r2SCAN+rVV10 predicts that NaVSi2O6 (C2/c) has an isotropic shear modulus of 75.4 GPa, an isotropic Young's modulus of 189 GPa, an isotropic Poisson's ratio of 0.251, an elastic constant C11 of 237 GPa, an elastic constant C12 of 94.8 GPa and an elastic constant C13 of 57.1 GPa.
optB86b-vdW predicts that cattierite (cobalt disulfide) has an isotropic shear modulus of 79.7 GPa, an isotropic Young's modulus of 195 GPa, an isotropic Poisson's ratio of 0.224, an elastic constant C11 of 231 GPa, an elastic constant C12 of 61.4 GPa and an elastic constant C13 of 61.4 GPa.
LDA gives NaCl-type lanthanum monotelluride an isotropic shear modulus of 24.9 GPa, an isotropic Young's modulus of 66.4 GPa, an isotropic Poisson's ratio of 0.333, an elastic constant C11 of 173 GPa, an elastic constant C12 of 13.0 GPa and an elastic constant C13 of 13.0 GPa.
vdW-DF3-opt2 predicts that LuMnO3 (P63cm) has an isotropic shear modulus of 75.2 GPa, an isotropic Young's modulus of 196 GPa, an isotropic Poisson's ratio of 0.306, an elastic constant C11 of 228 GPa, an elastic constant C12 of 118 GPa and an elastic constant C13 of 128 GPa.
PBEsol gives Be4B (P4/nmm) an isotropic shear modulus of 153 GPa, an isotropic Young's modulus of 337 GPa, an isotropic Poisson's ratio of 0.100, an elastic constant C11 of 378 GPa, an elastic constant C12 of -13.5 GPa and an elastic constant C13 of 55.3 GPa. Experiment gives it a shear modulus of 135 GPa (ceramic, contains BeO and BeB2 impurities, some porosity) and a Poisson's ratio of 0.094 (ceramic, 1.5% voids).
r2SCAN+D3 gives ytterbium titanate (Fd-3m) an isotropic shear modulus of 113 GPa, an isotropic Young's modulus of 286 GPa, an isotropic Poisson's ratio of 0.270, an elastic constant C11 of 372 GPa, an elastic constant C12 of 125 GPa and an elastic constant C13 of 125 GPa.
PBE0 gives chalcopyrite copper gallium diselenide an isotropic shear modulus of 31.5 GPa, an isotropic Young's modulus of 81.6 GPa, an isotropic Poisson's ratio of 0.295, an elastic constant C11 of 92.1 GPa, an elastic constant C12 of 51.7 GPa and an elastic constant C13 of 53.7 GPa.
vdW-DF2 gives fcc lead an isotropic shear modulus of 8.37 GPa, an isotropic Young's modulus of 23.1 GPa, an isotropic Poisson's ratio of 0.378, an elastic constant C11 of 37.9 GPa, an elastic constant C12 of 28.4 GPa and an elastic constant C13 of 28.4 GPa. Experiment gives it a shear modulus of 5.59 GPa (fcc), a Young's modulus of 16 GPa, a Poisson's ratio of 0.45 (298 K), a C11 of 49.7 GPa (fcc, 298 K) and a C12 of 42.31 GPa (fcc, single crystal, 296 K).
PBEsol gives eulytite (bismuth orthosilicate) an isotropic shear modulus of 53.0 GPa, an isotropic Young's modulus of 125 GPa, an isotropic Poisson's ratio of 0.180, an elastic constant C11 of 141 GPa, an elastic constant C12 of 27.0 GPa and an elastic constant C13 of 27.0 GPa.
vdW-DF-cx gives Cr2O3 (R-3c) an isotropic shear modulus of 97.7 GPa, an isotropic Young's modulus of 255 GPa, an isotropic Poisson's ratio of 0.304, an elastic constant C11 of 307 GPa, an elastic constant C12 of 136 GPa and an elastic constant C13 of 185 GPa. When Cr2O3 (R-3c) is measured, the shear modulus is 123.2 GPa (eskolaite, single crystal, 298 K, isotropic average), the Young's modulus is 276 GPa (possibly elevated), the Poisson's ratio is 0.266 (isotropic average of measured elastic constants), the C11 is 374 GPa (eskolaite, 298 K), the C12 is 148 GPa (single crystal) and the C13 is 175 GPa (single crystal).
optB86b-vdW gives Sn3Ce (Pm-3m) an isotropic shear modulus of 35.2 GPa, an isotropic Young's modulus of 88.9 GPa, an isotropic Poisson's ratio of 0.263, an elastic constant C11 of 94.0 GPa, an elastic constant C12 of 46.9 GPa and an elastic constant C13 of 46.9 GPa. As measured, it has a Young's modulus of 69 GPa (nanoindentation) and a C11 of 81 GPa.
r2SCANh predicts that W5B21 (P63/m) (remark: perhaps far from converged in the k-mesh) has an isotropic shear modulus of 263 GPa, an isotropic Young's modulus of 611 GPa and an isotropic Poisson's ratio of 0.161.